We ran PBEsol0 on Zn4SSe3 [P-43m] and found that its calculated lowest direct band-gap energy E_dir is 3.084 eV. When Cd3S2Te2Zn [P3m1, No. 156] (at 6 gigapascals) is calculated with MVS, the calculated lowest direct band-gap energy E_dir is 1.334 eV. When Hg4MgS4Se [R3m, No. 160] (+0.8% biaxial strain parallel to (0001)) is calculated with HSE06, the calculated lowest direct band-gap energy E_dir is 0.747 eV, the elastic strain energy is 1.030 meV atom⁻¹ and the half-trace of the in-plane stress tensor (compression negative) is 0.792 GPa. Measurements on unstrained Ta2O5 (Amm2) find a band gap of 4.0 eV (powder, diffuse reflectance). We ran HSE06 on Ta2O5 [Cmmm] (+0.8% biaxial strain in the (010) plane) and found that its calculated lowest direct band-gap energy E_dir is 4.119 eV. We ran HSE06 on Al3AsSb2 [P3m1, No. 156] (at 1 gigapascals) and found that its calculated lowest direct band-gap energy E_dir is 1.153 eV. When AgCdGaSe3 (silver cadmium gallium selenide) [Cm, No. 8] (using the AgCdInSe3 cell parameters) is calculated with HSE12, the calculated lowest direct band-gap energy E_dir is 1.020 eV. When Pb3SeSnTe3 [P4/mmm, No. 123] (+1% biaxial strain parallel to (001)) is calculated with HSE06, the calculated lowest direct band-gap energy E_dir is 0.242 eV. When BaBr5SbSr3 [Imm2, No. 44] ((010) in-plane biaxial strain of -2.4%, no out-of-plane cell relaxation) is calculated with DSH, the calculated lowest direct band-gap energy E_dir is 2.760 eV. When Mg3Se2Te2Zn [R3m, No. 160] is calculated with PBEsol0, the calculated lowest direct band-gap energy E_dir is 2.841 eV. In experiments on unstrained SiC (3C, F-43m), the smallest direct gap is 6.0 eV (298 K). When 2H-SiC [P63mc] (+3% shear strain between [1-100] and [11-20]) is calculated with GFN1-xTB (tight binding), the calculated lowest direct band-gap energy E_dir is 4.133 eV. When FrRb2Ag3As2 [R-3m] (on the lattice of FrRb2Ag3P2) is calculated with HSE06, the calculated lowest direct band-gap energy E_dir is 1.942 eV. When As2Ba4BrH [R-3m, No. 166] is calculated with LDA (VWN), the calculated lowest direct band-gap energy E_dir is 1.176 eV. When Ga6SSe5 [P3m1, No. 156] (+1.6% [1-100] uniaxial strain) is calculated with M11, the calculated lowest direct band-gap energy E_dir is 6.037 eV. We ran HSE06 on NaAu3TiTe4 [P-43m] and found that its calculated lowest direct band-gap energy E_dir is 1.836 eV. We ran MN12-SX on InGa2As3 (indium gallium arsenide) [C222, No. 21] (using the InGa2P3 cell parameters) and found that its calculated lowest direct band-gap energy E_dir is 1.432 eV. We ran TASK on CO2 [R-3m, No. 166] (at 1.5 gigapascals) and found that its calculated lowest direct band-gap energy E_dir is 9.495 eV. We ran r2SCAN on zinc-blende BeS [F-43m] (-1% biaxial strain in the (110) plane) and found that its calculated lowest direct band-gap energy E_dir is 6.117 eV. Measurements on AlLaO3 (R-3c) find a band gap of 5.6 eV (single crystal, optical measurement). When rhombohedral perovskite AlLaO3 is calculated with HSE06, the calculated lowest direct band-gap energy E_dir is 5.374 eV. When CsCuTe (cesium copper telluride) [P63/mmc, No. 194] is calculated with HSE03, the calculated lowest direct band-gap energy E_dir is 1.304 eV. When Ga4TeSeS2 [Cm] is calculated with HSE06+D3(BJ), the calculated lowest direct band-gap energy E_dir is 1.687 eV. We ran HSE06 on MgCu2HfTe4 (magnesium copper hafnium telluride) [I-42m, No. 121] and found that its calculated lowest direct band-gap energy E_dir is 1.903 eV. We ran GW (G0W0 from PBE) on Mg2SSe [R-3m, No. 166] (-0.5% biaxial strain parallel to (0001)) and found that its calculated lowest direct band-gap energy E_dir is 4.084 eV. Experimentally, unstrained CuGaS2 (chalcopyrite, I-42d) has a band gap of 2.4 eV. When chalcopyrite CuGaS2 [I-42d] (+1.5% biaxial strain in the (001) plane, other dimensions held) is calculated with PBEsol, the calculated lowest direct band-gap energy E_dir is 0.650 eV. When SSi [Cmc21, No. 36] is calculated with optB86b-vdW (remark: doubtful: the gap is so narrow that the bands may be crossed or inverted), the calculated lowest direct band-gap energy E_dir is 0.192 eV.